DFT results

PBE gives NbMoCo4 in F-43m, #216 ((001) biaxial strain, ε = -1.2%) a DOS within ~0.2 eV of EF of 1.761 states/eV per atom. PBEsol predicts that high-temperature hexagonal CsCuCl3 in P63/mmc (on the lattice of CsCuBr3) (remark: doubtful) has a DOS within ~0.2 eV of EF of 0.861 states/eV per atom, a degree of spin polarisation around EF of -97.30 % and a largest atomic spin magnetic moment of 0.523 μB. Experimentally, CsCuCl3 (P6122) has an ordered moment of 0.58 μB (for Cu, at 4.2 K, by neutron diffraction, on a single crystal). PBEsol predicts that CSi7 in Amm2 (+2.4% biaxial strain in the (100) plane, other dimensions held) has a DOS within ~0.2 eV of EF of 0.101 states/eV per atom, an E(ε) − E(0) of 15.59 meV atom⁻¹ and a direction-averaged in-plane stress σip (positive for tension) of 5.798 GPa. revTPSS predicts that ordered Ba0.5Sr0.5RuO3 in Amm2, #38 has a DOS within ~0.2 eV of EF of 0.599 states/eV per atom. PBE gives lithium osmate in R-3c, #167 (+1.5% equibiaxial strain in (0001), other strain components zero) a DOS within ~0.2 eV of EF of 0.568 states/eV per atom, an E(ε) − E(0) of 5.359 meV atom⁻¹ and a direction-averaged in-plane stress σip (positive for tension) of 6.006 GPa. LDA predicts that LiGaSSe in P3m1, #156 ((0001) biaxial strain, ε = +1%) has a DOS within ~0.2 eV of EF of 0.193 states/eV per atom, an E(ε) − E(0) of 0.944 meV atom⁻¹ and a direction-averaged in-plane stress σip (positive for tension) of 0.755 GPa. AM05 predicts that FePd2Pt in Pmmm, #47 has a DOS within ~0.2 eV of EF of 0.968 states/eV per atom, an average band velocity magnitude at EF of 3.195 10⁵ m/s, a degree of spin polarisation around EF of -31.10 % and a largest atomic spin magnetic moment of 3.101 μB. LDA predicts that RbGaCuN2 in P-4m2, #115 (uniaxially strained by +2% along [001]) has a DOS within ~0.2 eV of EF of 0.790 states/eV per atom and an E(ε) − E(0) of 1.389 meV atom⁻¹.